{"formula": "LuLiC₂O₆", "sg": "No. 148", "case": "+2.4% uniaxial deformation along [0001], cell otherwise fixed", "xc": "r2SCAN", "computed lowest direct bandgap [eV]": 5.661}
{"formula": "H₂CdO₂", "sg": "No. 8", "case": "under biaxial strain of +3% in the (001) plane, other dimensions fixed", "xc": "revPBE0", "computed lowest direct bandgap [eV]": 4.354}
{"formula": "HfGeO4", "sg": "Pmmm", "xc": "DSH", "computed lowest direct bandgap [eV]": 4.176}
{"formula": "CdGe₂Br₆", "sg": "No. 12", "xc": "DD-RSH-CAM+SOC", "computed lowest direct bandgap [eV]": 3.937}
{"formula": "BiAgOSe", "sg": "No. 129", "xc": "HSE06", "computed lowest direct bandgap [eV]": 1.320}
{"formula": "Mg₂NF", "sg": "No. 141", "case": "under biaxial strain of -1% in the (110) plane", "xc": "HSE06@PBE", "computed lowest direct bandgap [eV]": 3.640}
{"formula": "GaInSSe", "sg": "No. 8", "case": "under biaxial strain of -2.25% in the (001) plane", "xc": "r²SCAN-L", "computed lowest direct bandgap [eV]": 1.961}
{"formula": "Ag₂SrSe₂", "sg": "No. 164", "case": "using the SrAg₂S₂ cell parameters", "xc": "HSE12s", "computed lowest direct bandgap [eV]": 1.780}
{"formula": "rutile SnO₂", "sg": "No. 136", "case": "-4.5% uniaxial deformation along [110], cell otherwise fixed", "xc": "mBEEF", "computed lowest direct bandgap [eV]": 2.157, "measured": "unstrained SnO2 (rutile, P42/mnm): band gap = 3.5 eV"}
{"formula": "MoCa₂O₅", "sg": "No. 5", "case": "under 6 GPa pressure", "xc": "DD-PBE0", "computed lowest direct bandgap [eV]": 5.698}
{"formula": "MgSn3O4", "sg": "Pmm2", "xc": "LDA", "computed lowest direct bandgap [eV]": 1.754}
{"formula": "Sc₂MgSe₄", "sg": "No. 121", "xc": "HSE06", "computed lowest direct bandgap [eV]": 3.142, "measured": "Sc2MgSe4 (Fd-3m): optical gap = 2.3 eV (a weak edge, below a stronger one near 2.8 eV, at 295 K, from a Tauc plot of absorption, on a powder)"}